compound  space group  case  theory  remark  result  measured
CSi2O6  C2  -  LAK  -  theoretical smallest direct gap 6.905 eV  -
Sc<sub>2</sub>GaBN<sub>4</sub>  Pm  -  PBEsol  -  theoretical smallest direct gap 1.811 eV  -
Sn2GeSiO8  Cmmm  -0.5% biaxial strain in the (010) plane  PBEsol  -  theoretical band gap 1.53 eV  -
ordered GaSb<sub>0.5</sub>As<sub>0.5</sub>  P-4m2  on the lattice of In2SbAs  HSE06  -  theoretical band gap 0.00 eV  unstrained GaSb0.5As0.5 (alloy, F-43m): band gap = 0.81 eV
ordered Hf<sub>0.25</sub>Ti<sub>0.75</sub>O<sub>2</sub>  Immm  +2.4% biaxial strain in the (001) plane  r2SCAN  -  longest distance from Ti to its first shell of neighbours 2.031 Å; strain normal to the (001) plane -0.797 %  -
InGa4P2As3  R3m  -  PBEsol  -  theoretical band gap 0.54 eV  -
Mo2RuCuAl8  Pmm2  -  r2SCAN  -  theoretical band gap 0.00 eV  -
SnZrPb<sub>2</sub>O<sub>6</sub>  I4mm  -  PBE  doubtful: it includes the strain energy of another functional's geometry  energy of formation -1.88 eV per atom  -
PtSSe  P3m1  P3m1 order with 38% unlike pairs  rev-vdW-DF2  doubtful: it includes the strain energy of another functional's geometry  energy of formation -0.43 eV per atom  -
GdInO3  P63cm  -  PBE+U  -  volume 14.9 Å³ per atom  volume = 14.27 Å³/atom (273 K, diffraction)
wurtzite GaSb  -  -  PBEsol  -  volume 28.5 Å³ per atom  -
TiGeSi  Fdd2  +0.8% biaxial strain in the (001) plane  PBEsol  -  volume 14.9 Å³ per atom  -
Ni<sub>2</sub>Li<sub>2</sub>SeO<sub>6</sub>  C2/m  -  PBE+U  -  lattice constant a 5.144 Å; lattice constant b 8.774 Å; lattice constant c 5.128 Å; β of the conventional cell 106.9 °  -
rutile VO2  P42/mnm  -  WC  doubtful: it includes the strain energy of another functional's geometry  energy of formation -2.44 eV per atom  formation enthalpy = -713 kJ/mol (tetragonal)
VTiGe<sub>2</sub>  R-3m  -  PBE  -  density of states within about 0.2 eV of the Fermi level 0.788 states/eV per atom; mean Fermi velocity 2.472 10⁵ m/s  -
BaAl4  I4/mmm  -1.5% biaxial strain in the (100) plane  PET-MAD-S 1.6 (machine-learned potential)  -  energy relative to the unstrained cell 3.931 meV/atom; mean in-plane stress, positive in tension -1.808 GPa  -